Computed values

Within GGA-PBEsol, neutral antisite Se on the Ge sublattice (site 1 of 4) in SnGe4Se3Te2 [P1] (cell size N_atoms = 30) is found to have a mean outward shift of the defect site's first shell of neighbours of 0.083 Å and a largest shift of a host atom of 0.269 Å.

Within vdW-DF-cx, AlN [P42/mnm] is found to have a volume of 11 Å³ per atom. In experiments on AlN (P63mc), the volume is 10.43 Å³/atom (diffraction).